First-principles data

| formula | space group | case | theory | remark | compression modulus [GPa] | observed |
|---|---|---|---|---|---|---|
| AlMo4Se8 | F-43m, #216 | - | MACE-MPA-0 (machine-learned potential) | - | 83 | - |
| PbMgO3 | R3c, #161 | - | DFT (PBE) | - | 118 | - |
| Cu | Fm-3m, #225 | - | DFT (PBEsol) | - | 170 | bulk modulus 137.1 GPa (300 K, ultrasonic pulse-echo) |
| K | Im-3m, #229 | - | DFT (PBEsol) | - | 4 | bulk modulus 3.2 GPa (isothermal) |
| PbLiN | P42/mmc, #131 | - | DFT (PBE) | - | 59 | - |
| IrRuMo2O8 | Cmmm, #65 | - | SevenNet-0 (machine-learned potential) | doubtful: it relaxed to a cell whose proportions differ from the given one's by over 8% | 239 | - |
| SnSi6Ge7 | R3m, #160 | - | PET-MAD-S 1.6 (machine-learned potential) | - | 73 | - |
| fcc Au | - | - | DFT (PBEsol) | - | 176 | bulk modulus 166 GPa (fcc) |
| HgBaF4 | R-3m, #166 | - | PET-MAD-S 1.6 (machine-learned potential) | - | 72 | - |
| BiPbO3 | Pm-3m, #221 | - | SevenNet-l3i5 (machine-learned potential) | - | 110 | - |
| AlInPAs | Pmm2, #25 | same cell size and shape as InGaPAs | PET-OMat-S (machine-learned potential) | - | 60 | - |
| MgKCsSe2 | P-4m2, #115 | - | DFT (PBEsol) | - | 25 | - |
| rock-salt InN | Fm-3m | - | optB88-vdW | - | 162 | bulk modulus 163 GPa (rock-salt, high-pressure phase, zero-pressure value, energy-dispersive XRD) |
| CdTe | P63/mmc, #194 | - | DFT (PBE) | - | 46 | CdTe (phase not stated): bulk modulus 42.4 GPa (298 K, adiabatic, from measured elastic constants) |
| cubic ZrO2 | Fm-3m, #225 | - | DFT (PBE) | - | 239 | ZrO2 (cubic, Fm-3m): bulk modulus 239 GPa (film, nanostructure, nanocrystalline, 5-10 nm grains, stabilizer-free, derived from indentation, nanoindentation) |
| ScYN2 | P4/mmm, #123 | - | DFT (PBEsol) | - | 186 | - |
| SnSi5C6 | Cm | - | PET-OMAD-S (machine-learned potential) | - | 196 | - |
| MoCaO2S | P4/mmm, #123 | - | MACE-MPA-0 (machine-learned potential) | - | 97 | - |
| Al2Co | P-3m1, #164 | - | SevenNet-0 (machine-learned potential) | - | 173 | - |
| cubic perovskite SnCaO3 | Pm-3m, #221 | - | LAK | - | 170 | SnCaO3 (GdFeO3-type perovskite, Pnma): bulk modulus 163 GPa (isothermal, from high-pressure compression) |
| ordered Zr0.25Hf0.75O2 | Cmmm, #65 | - | MACE-MPA-0 (machine-learned potential) | - | 206 | - |
| SnMg2GeO6 | R3, #146 | - | SevenNet-0 (machine-learned potential) | - | 149 | - |
| Cu2Mn2PAs | P4mm | - | PET-OMat-S (machine-learned potential) | - | 98 | - |
| InYN2 | R-3m, #166 | - | DFT (PBE) | - | 156 | - |
| Al2Pt | I4/mmm, #139 | - | PET-OMat-S (machine-learned potential) | - | 144 | - |
| RbCSeF3 | P21/c | - | r2SCAN meta-GGA | - | 11 | - |
| Ga3InN4 | P-43m | - | GFN1-xTB (tight binding) | - | 93 | - |
| ordered InSb0.25As0.75 | P-43m, #215 | - | PET-MAD-S 1.6+D3(BJ) (machine-learned potential) | - | 54 | - |
| rocksalt HfN | Fm-3m, #225 | - | DFT (PBE) | - | 272 | bulk modulus 306 GPa (rock salt, from single-crystal elastic constants) |
| AuCu3-type Ga3Lu | - | - | r2SCAN meta-GGA | - | 79 | - |
| GaAlS3 | R32, #155 | - | DFT-LDA | - | 103 | - |
| ZnHg2Cd2Te5 | Imm2, #44 | - | DFT-LDA | - | 50 | - |